CdMgZn₂Te₄ [I-4] | GGA-PBEsol | theoretical band gap 1.32 eV
vacancy-ordered double perovskite Cs₂SnCl₆ | GGA-PBEsol | volume 30.8 Å3/atom [observed: volume 30.97 Å³/atom (diffraction)]
Li₂HgSiS₃Te [Cm] | mBEEF | hole effective mass (harmonic mean over directions) 1.323 m_e
Ca2Cu2AsSb [P-6m2] | MS-PBEl | theoretical band gap 0.00 eV
Ti₄GeC₂Sb [P-6m2] | HSE03 | electronic DOS in a window of about ±0.2 eV centered on the Fermi energy 0.467 states/eV per atom
KGeSb [P3m1] | BEEF-vdW | ΔH_f -0.28 eV per atom
La₆InAgZn₄ [I4/mmm] | DFT-LDA | electronic DOS in a window of about ±0.4 eV centered on the Fermi energy 0.990 states/eV per atom
defect chalcopyrite MgGa₂Se₄ | GGA-PBEsol | hole effective mass (harmonic mean over directions) 0.379 m_e | shear modulus (VRH average) 19.11 GPa | Young's modulus (Voigt–Reuss–Hill average) 48.63 GPa | c11 50.96 GPa | c12 22.06 GPa
Zn3HgTe4 [R3m] | DFT-LDA | theoretical band gap 0.35 eV
HfZrAl [Pm] | HISS | volume 20.8 Å3/atom
TaMoAu2 [Cmmm] | DFT-LDA | ΔH_f 0.04 eV per atom
Sr₃SbBr₃ [Pm-3m] | HISS | bulk modulus B 28 GPa